First-principles data

1. K2PtBr4 (space group P4/mmm), +2% biaxial strain in the (001) plane: DFT (PBEsol) (remark: doubtful) hole mass (harmonic mean over directions) 3.542 m_e
2. antifluorite Rb2S (space group Fm-3m, no. 225), pressurized to 6 GPa: r2SCAN meta-GGA volume 31.6 Å³/atom [observed: Rb2S (Fm-3m) at ambient pressure: volume 37.31 Å³/atom (diffraction)]
3. Pd, biaxially strained by -3% in the (001) plane: MEAM (force field) volume 14.5 Å³/atom [observed: unstrained Pd (Fm-3m): volume 14.71 Å³/atom (diffraction)]
4. V (space group Im-3m), +0.5% uniaxial strain along [001]: DFT (PBEsol) density 6.519 g/cm³, mean distance to the nearest neighbour 2.564 Å, shortest distance from V to its first shell of neighbours 2.564 Å, longest distance from V to its first shell of neighbours 2.564 Å, mean transverse strain -0.181 % [observed: unstrained V (Im-3m): density 6.07 g/cm³ (288 to 293 K)]
5. antifluorite Na2S: DFT (PBEsol) (remark: without LO-TO splitting) highest zone-center phonon 205 cm-1
6. beryllium oxide BeO (space group P42/mnm, no. 136), under +0.75% shear between [100] and [001]: DFT (PBEsol) longitudinal speed of sound in a polycrystal 11.39 km/s, transverse speed of sound in a polycrystal 6.640 km/s, elastic Debye temperature 1138 K [observed: unstrained BeO (P63mc): longitudinal speed of sound 11.44 km/s (ceramic, 99.9% pure, 0.6% porosity), Debye temperature 1173 K (approximate); unstrained BeO (ZnO structure, P63mc): transverse speed of sound 7.35 km/s (polycrystal)]
7. 2H-SnS2, biaxially strained by +0.5% in the (0001) plane: GW (G0W0 from PBE) theoretical band gap 1.86 eV [observed: unstrained SnS2 (P-3m1): band gap 2.17 eV]
8. intermetallic TiAgAl2 (space group P4/mmm, no. 123): MACE-MPA-0 (machine-learned potential) formation energy -0.30 eV/atom